First-principles data

1. BiTh (Cmcm): r2SCAN calculated energy gap 0.00 eV
2. SrCaAl4As4 (P-3m1): GW (G₀W₀@r2SCAN) calculated energy gap 0.99 eV
3. MoLiP₂ (R-3m): r2SCAN+rVV10 calculated energy gap 0.40 eV
4. AlSrSiH (P3m1): DD-r2SCANH with spin-orbit coupling calculated energy gap 1.23 eV [lab value: optical gap = 0.63 eV (at an unstated temperature, by optical absorption)]
5. Cd₁₇Th₂ (R-3m): r2SCAN calculated energy gap 0.00 eV
6. K2CaGeCl6 (Fm-3m): HSE06 calculated energy gap 4.67 eV
7. MgLi₂F₄ (Cmmm): HSE06 calculated energy gap 10.01 eV
8. Pb₂GeCl₆ (P2₁/c): HSE06 calculated energy gap 4.49 eV
9. TaZn₂N₃ (Cmc2₁), start: r²SCAN: GW (G₀W₀@r2SCAN) calculated energy gap 3.65 eV [lab value: TaZn2N3 (alloy, P63mc): band gap = 2.4 eV (film, UV-Vis absorption)]
10. Nb₂Se₉ (P-1): DD-r2SCANH with spin-orbit coupling calculated energy gap 1.56 eV
11. Lu₆SbTe₅ (P-3m1): r2SCAN+rVV10 calculated energy gap 0.00 eV
12. β-PtZr: r2SCAN calculated energy gap 0.00 eV [lab value: PtZr (A3): band gap = 0 eV (a metal, no gap)]
13. Al₂Ir₃Ac (P6/mmm): r2SCAN calculated energy gap 0.00 eV
14. Hf2N2S (P63/mmc): HSE06 calculated energy gap 1.77 eV
15. CdK₂SiTe₄ (I-42m): r2SCAN+rVV10 calculated energy gap 1.32 eV
16. half-Heusler CdCuSb: r2SCAN+rVV10 calculated energy gap 0.00 eV